diphosphorus trisulfide (P₂S₃) in P2₁/c
functional: LDA
mean electron effective mass: 1.06 electron masses

SrLiBi in P6̄m2
functional: HSE06
mean electron effective mass: 0.52 electron masses

ordered GaSe₀.₇₅S₀.₂₅ in Cm
functional: r2SCAN+D3(BJ)
remark: doubtful
mean electron effective mass: 0.39 electron masses

strontium peroxide (SrO₂) in C2/c, [010]–[001] shear strain: +2.25%
functional: M06-SX
remark: doubtful: the differences between the cells may be largely numerical noise or rounding
mean electron effective mass: 0.89 electron masses

Ag₂MnSO₆ in R3
functional: LAK
mean electron effective mass: 0.65 electron masses

C₁₈H₁₄O₂Te₂ in P1̄
functional: rVV10
mean electron effective mass: 0.65 electron masses

GeIBr₂ in C2/m
functional: MGGAC
remark: doubtful
mean electron effective mass: 1.98 electron masses

Sr2ZrO2S2 in I4/mmm
functional: PBEsol
remark: doubtful
mean electron effective mass: 0.74 electron masses

Ga2O3 in Pnma, +0.75% uniaxial strain along [100]
functional: rev-vdW-DF2
mean electron effective mass: 0.24 electron masses
measured: unstrained Ga2O3 (beta, monoclinic, C2/m): electron mass = 0.28 m_e

indium(III) fluoride (InF₃) in R3̄c, (0001)-plane biaxial strain: -2%
functional: LDA
mean electron effective mass: 0.63 electron masses

PbGeAs₂O₈ in C2/m
functional: AM05
mean electron effective mass: 0.49 electron masses

AcCuTeO6 in P312
functional: PBEsol
mean electron effective mass: 1.21 electron masses

MgGeS₃ in C2/c
functional: TASK
mean electron effective mass: 0.73 electron masses

Sn₂GeS₆ in R3̄
functional: rev-vdW-DF2
mean electron effective mass: 0.39 electron masses

In3Ga2AlP6 in Pm
functional: rSCAN
mean electron effective mass: 0.13 electron masses

C3H8ClNO4 in P21/c, at 3 GPa
functional: SCAN+rVV10
mean electron effective mass: 1.32 electron masses

C₂₆H₁₀N₄O₄ in P1̄
functional: r2SCAN+D3(BJ)
remark: doubtful
mean electron effective mass: 1.12 electron masses

ordered GeSe₀.₂₅Te₀.₇₅ in Pm, [100] axis strained uniaxially by -1.6%
functional: LDA
remark: doubtful: the gap is so narrow that the bands may be inverted
mean electron effective mass: 0.12 electron masses

C₃₂H₂₂CuN₈O₄S₄ in P1, under 2 GPa
functional: r2SCAN+D3(BJ)
mean electron effective mass: 2.55 electron masses

C₄H₄N₆S₂ in C2/c, under 8 GPa
functional: vdW-DF2
remark: doubtful
mean electron effective mass: 3.14 electron masses

SrTiN₂O₈ in C2/c, (100)-plane biaxial strain: -2.4%
functional: PBEsol
remark: doubtful
mean electron effective mass: 3.61 electron masses

ordered AlAs₀.₄Sb₀.₆ in R3m
functional: PBEsol
mean electron effective mass: 0.09 electron masses

BiAsS₃ in R3m
functional: MGGAC
mean electron effective mass: 0.38 electron masses

Sr₂AsF in R3̄m
functional: HISS
mean electron effective mass: 0.34 electron masses